First-principles data

formula	space group	method	remark	result	experiment
GaSbO4	Pmn2_1	HSE06	-	calculated smallest direct band-gap energy E_g,dir 2.32 eV; volumetric mass density 5.77 g/cm³	GaSbO4 (tetragonal, P42/mnm): density 6.57 g/cm³ (powder, from lattice parameters, X-ray density)
YGeTe3	R-3	HSE06	-	calculated smallest direct band-gap energy E_g,dir 1.67 eV	-
Cs2SCl5	P4/mmm	HSE06	-	calculated smallest direct band-gap energy E_g,dir 1.69 eV	-
α-cristobalite SiO2	P41212	r2SCAN+rVV10	-	calculated smallest direct band-gap energy E_g,dir 6.35 eV	SiO2 (P42/mnm): optical gap 8.75 eV (single crystal, 290 K, optical absorption threshold)
ordered Cs0.5K0.5Au	Fm-3m	HSE06	-	calculated smallest direct band-gap energy E_g,dir 1.78 eV	-
DySCl	Pmmn	HSE06	4f levels left out	calculated smallest direct band-gap energy E_g,dir 3.81 eV	-
BeZrN2	P6_3/mmc	r2SCAN	-	calculated smallest direct band-gap energy E_g,dir 2.66 eV	-
KGaH4	I4_1/amd	HSE06	-	calculated smallest direct band-gap energy E_g,dir 5.65 eV	-
ZrO2	P-42_1m	HSE06	-	calculated smallest direct band-gap energy E_g,dir 4.89 eV	ZrO2 (monoclinic, P21/c): smallest direct gap 5.3 eV (electron energy loss spectroscopy)
Bi2TaO5F	Pca2_1	HSE06	-	calculated smallest direct band-gap energy E_g,dir 3.96 eV; calculated fundamental gap including spin–orbit effects 3.37 eV	-
VSbO4	I4_1/a	HSE06	-	calculated smallest direct band-gap energy E_g,dir 2.31 eV	-
Ba2MgTeO6	Fm-3m	HSE06	-	calculated smallest direct band-gap energy E_g,dir 4.11 eV; calculated fundamental gap including spin–orbit effects 4.11 eV; volumetric mass density 6.48 g/cm³; formation energy with respect to competing phases -63 meV per atom	-
KCaF3	R-3c	r2SCAN	-	calculated smallest direct band-gap energy E_g,dir 7.53 eV	KCaF3 (Pnma): band gap 10.86 eV
TbAgPo2	P212121	HSE06	4f levels left out	calculated smallest direct band-gap energy E_g,dir 1.06 eV	-
BeP2O4F4	C2/c	HSE06	-	calculated smallest direct band-gap energy E_g,dir 8.38 eV	-
TlLaMo2O8	I-4	HSE06	-	calculated smallest direct band-gap energy E_g,dir 3.23 eV	-
InTeI	Cmc2_1	HSE06+D3	-	calculated smallest direct band-gap energy E_g,dir 2.19 eV; volumetric mass density 5.67 g/cm³; formation energy with respect to competing phases -26 meV per atom	InTeI (monoclinic, P21/c): density 5.07 g/cm³ (experimental density, not X-ray)
Ba2P2TeO9	P-1	HSE06	-	calculated smallest direct band-gap energy E_g,dir 5.19 eV	-
SrPb2S3	P-3m1	HSE06	-	calculated smallest direct band-gap energy E_g,dir 1.76 eV; calculated fundamental gap including spin–orbit effects 1.31 eV	-
NaCaBiSeS2	Imm2	HSE06	-	calculated smallest direct band-gap energy E_g,dir 1.51 eV	-
Nb3SBr7	P3m1	HSE06	-	calculated smallest direct band-gap energy E_g,dir 1.60 eV	-
YScS3	Cmcm	HSE06	-	calculated smallest direct band-gap energy E_g,dir 1.79 eV	-
(HF)4(ClF)	P2_1	HSE06	-	calculated smallest direct band-gap energy E_g,dir 4.28 eV	-
Sr2AuTaO6	I4/m	HSE06	-	calculated smallest direct band-gap energy E_g,dir 2.22 eV	-